Within LDA+U, magnesium cadmium zinc oxide (MgCdZnO3) in P3m1 (+0.75% uniaxial strain parallel to [1-100]) is found to have a calculated smallest valence-to-conduction band gap at the same k-point of 0.585 eV.
cesium rubidium phosphide (CsRb2P) in Fm-3m was studied in HSE06 hybrid DFT, where its calculated smallest valence-to-conduction band gap at the same k-point equals 1.675 eV.
Bi2Sc2STe5 in R3m was studied in HISS, where its calculated smallest valence-to-conduction band gap at the same k-point equals 1.261 eV.
ZrP2O6F2 in P-3m1 was studied in HSE06+D3, where its calculated smallest valence-to-conduction band gap at the same k-point equals 6.095 eV.
Within HSE06 hybrid DFT, wurtzite-stannite MgCu2SiS4 is found to have a calculated smallest valence-to-conduction band gap at the same k-point of 3.104 eV. In experiments on it, the band gap is 3.2 eV (powder, UV/Vis/NIR diffuse reflectance).
Within rVV10, Li3PO4 in P-3m1 is found to have a calculated smallest valence-to-conduction band gap at the same k-point of 5.215 eV. Experiment gives Li3PO4 (Pnma) an optical gap of 8.37 eV (single crystal, 78 K, optical absorption edge at K = 100 cm-1).
Within GGA-PBEsol, Rb2WO2F4 in C2/m is found to have a calculated smallest valence-to-conduction band gap at the same k-point of 2.500 eV.
Ga4NAs2Sb in I-4 was studied in HSE06 hybrid DFT, where its calculated smallest valence-to-conduction band gap at the same k-point equals 0.396 eV and its harmonic average of the effective mass of holes over crystal directions equals 0.132 m_e.
Within r2SCAN meta-GGA, barium bismuth niobium oxide (Ba2BiNbO6) in R-3 ((0001) plane strained biaxially by +1%) is found to have a calculated smallest valence-to-conduction band gap at the same k-point of 2.465 eV. In experiments on Ba2BiNbO6 (double perovskite, R-3), the smallest direct gap is 3.24 eV (film, UV-vis transmission and reflection).
In2Ga2As3Sb in P3m1 was studied in r2SCAN50 (remark: doubtful), where its calculated smallest valence-to-conduction band gap at the same k-point equals 1.538 eV.
MgZnO2 in R3m (+2.4% biaxial strain in the (10-10) plane) was studied in r2SCAN0, where its calculated smallest valence-to-conduction band gap at the same k-point equals 4.273 eV. Measurements on MgZnO2 (alloy, P63mc) find a band gap of 4.5 eV (film).
PbSiO4 in I-4 was studied in DFT-LDA, where its calculated smallest valence-to-conduction band gap at the same k-point equals 2.367 eV.